DFT results

| Compound | Symmetry | Case | Theory | Remark | Result | measured |
|---|---|---|---|---|---|---|
| C2 Ti1 V1 (10$\bar{1}$4) | No. 166 | - | the study of adsorption in BEEF-vdW (on RPBE's structures) | - | spread of the adsorption energy of H over BEEF-vdW's ensemble 0.10 eV; spread of the adsorption energy of OH over BEEF-vdW's ensemble 0.31 eV; spread of the adsorption energy of H less that of OH over BEEF-vdW's ensemble 0.34 eV | - |
| Zn2SiO4 | Pbca | - | DFT-HSE06 | - | calculated band gap 4.61 eV | Zn2SiO4 (willemite, R-3): band gap = 5.4 eV |
| As2 O1 Sr4 | No. 139 | - | DFT-r2SCAN | - | elongation of the equilibrium shape 1; flatness of the equilibrium shape 1.04; share of the equilibrium shape on its main form of face 36 %; mean surface energy of the equilibrium shape 0.63 J/m²; formation energy of a 5 nm particle -1.710 eV per atom; sphericity of the equilibrium shape 0.91 | - |
| CaNiF6 | R-3 | - | DFT-r2SCAN | - | energy of formation -2.69 eV/atom | - |
| Al1 C1 Hf1 Ta1 (20$\bar{2}$1) | No. 186 | - | DFT-r2SCAN | - | surface energy 2.24 J/m2 | - |
| Hg1 Se4 Sn1 Tl2 | No. 121 | - | DFT-HSE06 | - | calculated band gap 1.26 eV | band gap = 1.26 eV |
| Hf1 Os2 Zr1 (111) | No. 225 | - | r2SCAN+rVV10 | - | surface energy 3.34 J/m2 | - |
| La2 S1 Te2 (023) | No. 36 | - | r2SCAN+rVV10 | - | surface energy 0.67 J/m2 | - |
| Ba4 Ga4 Se12 Sn1 | No. 114 | - | r2SCAN+rVV10 | - | bulk modulus 36 GPa | - |
| In6 O12 W1 | No. 148 | - | DFT-r2SCAN | - | net moment 0.00 μB/atom | - |
| α-AlO(OH) | - | - | DFT-HSE06 | - | calculated least direct gap 7.63 eV | - |
| WTe3O12 | R-3c | - | DFT-HSE06 | - | net moment 0.00 μB/atom | - |
| Cu1 S3 Ta1 (001) | No. 62 | - | r2SCAN+rVV10 | - | surface energy 0.33 J/m2 | - |
| As1 Ga1 In1 P1 | No. 160 | - | DFT-HSE06 | - | calculated band gap 0.71 eV | - |
| BaBi2O6 | P-31m | neutral Bi vacancy, Bi-rich | DFT-r2SCAN | - | defect formation energy 6.94 eV | - |
| Li2PbO3 | C2/c | - | DFT-r2SCAN | - | hole self-trapping energy 0.637 eV; depth of the self-trapped hole's level 1.89 eV | - |
| Zn5Te4Se | P3m1 | (11-21) surface | r2SCAN+rVV10 | - | surface energy 0.44 J/m2 | - |
| O4 Sn1 Zr1 | No. 13 | element: O | DFT-r2SCAN | - | energy of a vacancy of O in a face 2.67 eV | - |
| Bi1 Sc2 Te1 (10$\bar{1}$4) | No. 166 | - | r2SCAN+rVV10 | - | surface energy 0.59 J/m2 | - |
| Hf2 N2 S1 (01$\bar{1}$1) | No. 164 | - | DFT-r2SCAN | - | surface energy 1.15 J/m2 | - |
| Ti4N3 | R-3m | no spin | DFT-r2SCAN | - | calculated band gap 0.00 eV | - |
| Cd1 K2 Te2 | No. 72 | - | DD-RSH-CAM with spin-orbit coupling | - | calculated excess of the least direct gap over the band gap by DD-RSH-CAM 0.00 eV | - |
| Cu2 In3 Sr3 | No. 12 | - | DFT-r2SCAN | - | bulk modulus 36 GPa | - |
| Bi2 La2 O12 Ti3 | No. 7 | - | DFT-r2SCAN | - | energy of formation -3.00 eV/atom | - |
| chalcopyrite CuAlS$_{2}$ | - | - | r2SCAN+rVV10 | - | density 3.53 g/cm³; energy above competing phases -53 meV/atom; cohesive energy 4.48 eV/atom | density = 3.45 g/cm³ |
| Rh7 Zr1 | No. 225 | - | DFT-r2SCAN | - | bulk modulus 252 GPa | - |
| As2 Sc5 Se2 | No. 64 | - | DFT-r2SCAN | - | largest atomic moment 0.33 μB; magnetisation 0.00 T; size of the spin polarisation at Fermi level 0.00 %; lead of parallel spins over the best other order -7 meV per magnetic atom | - |
| Ba2WO5 | Pnma | - | the study of doping limits (r2SCAN, against HSE06's band edges) | - | n-type doping limit below the conduction-band bottom -0.17 eV; p-type doping limit above the valence-band top 1.51 eV | - |
| N36 V1 W18 Zn17 | No. 164 | - | DFT-r2SCAN | - | largest atomic moment 2.12 μB; magnetisation 0.00 T; lead of parallel spins over the best other order -1 meV per magnetic atom | - |
| Br2 Cl2 Si1 | No. 14 | - | r2SCAN+rVV10 | - | calculated band gap 5.14 eV | - |
| Cr3 Fe1 O8 Zn2 (0001) | No. 166 | - | DFT-r2SCAN | may be polar | surface energy 1.82 J/m2 | - |
| K3Bi2I6Br3 | P21/c | - | r2SCAN+rVV10 | - | energy of formation -1.13 eV/atom | - |